Within TASK, HgCa$_2$F$_6$ [No. 71] (ε$_{biax}$ = +2.4% in the (001) plane) is found to have a theoretical band gap of 4.9 eV.
Mo$_3$Nb [No. 131] was studied in vdW-DF3-opt2, where its density of states within about 0.2 eV of the Fermi level equals 0.746 states/eV per atom.
Within PET-OMat-S (machine-learned potential), Cu$_3$InS$_2$ [No. 12] is found to have a lowest optical phonon at the zone centre (negative if imaginary) of 26.65 cm⁻¹.
NaLi2As [R3m] was studied in DFT-PBEsol (remark: without LO-TO splitting), where its highest zone-center phonon frequency equals 441 cm-1.
V2S5 [P21/m] was studied in r2SCAN+D3(BJ), where its density equals 3.097 g/cm³, its mean distance to the nearest neighbour equals 2.150 Å, its lattice constant a equals 7.507 Å, its lattice constant b equals 4.465 Å, its lattice constant c equals 8.394 Å and its β of the conventional cell equals 91.98 °. Experimentally, V2S5 (phase not stated) has a density of 3 g/cm³ (specific gravity).
Within DFT-HSE06, IrNi2MgB [P4/mmm] is found to have an elastic constant C33 of 507.8 GPa, an elastic constant C44 of 79.93 GPa, a Poisson's ratio (Hill average) of 0.290, a longitudinal speed of sound in a polycrystal of 5.692 km/s, a transverse speed of sound in a polycrystal of 3.093 km/s and an elastic Debye temperature of 448.8 K.
Within DFT-PBEsol, ilmenite-type IrMnO$_3$ (remark: not the ground state) is found to have a theoretical band gap of 0.0 eV.
Within PET-OMat-S (machine-learned potential), AlB$_4$N$_4$P [No. 160] (+2.4% shear, axes [11$\bar{2}$0] and [1$\bar{1}$00]) (remark: without LO-TO splitting) is found to have a highest zone-center phonon frequency of 1144 cm-1.
TaInSr$_2$O$_6$ [No. 12] was studied in DFT-r2SCAN, where its volume equals 14 Å³/atom. As measured, it has a volume of 13.61 Å³/atom (diffraction).
Within DFT-PBEsol, SnHg$_4$S$_4$Te [No. 160] is found to have a bulk modulus of 70 GPa.
WNb$_3$B$_4$ [No. 8] was studied in r2SCAN+SOC, where its formation energy equals -0.7 eV/atom.
Within BLYP, VZnAgSO$_3$ [No. 1] is found to have a hole mass (harmonic mean over directions) of 1.494 m_e.
Al$_6$Si$_5$ [No. 167] (ε$_{biax}$ = -1.6% in the (0001) plane) was studied in DD-RSH-CAM, where its theoretical band gap equals 0.6 eV.
Within DFT-HSE06, CuBaSi$_2$P$_3$ [No. 11] is found to have a theoretical smallest direct gap of 1.826 eV.
Within DFT (LDA), HgCdO$_2$ [No. 59] (remark: doubtful: it includes the strain energy of another functional's geometry) is found to have an energy of mixing from HgO and CdO in the Pnma structure of 75.20 meV/atom.
Fe2Co [Fd-3m] was studied in DFT-PBEsol, where its density equals 8.570 g/cm³, its mean distance to the nearest neighbour equals 2.400 Å, its lattice constant a equals 6.419 Å and its mean distance from the Co site to its 16 nearest neighbours equals 2.691 Å.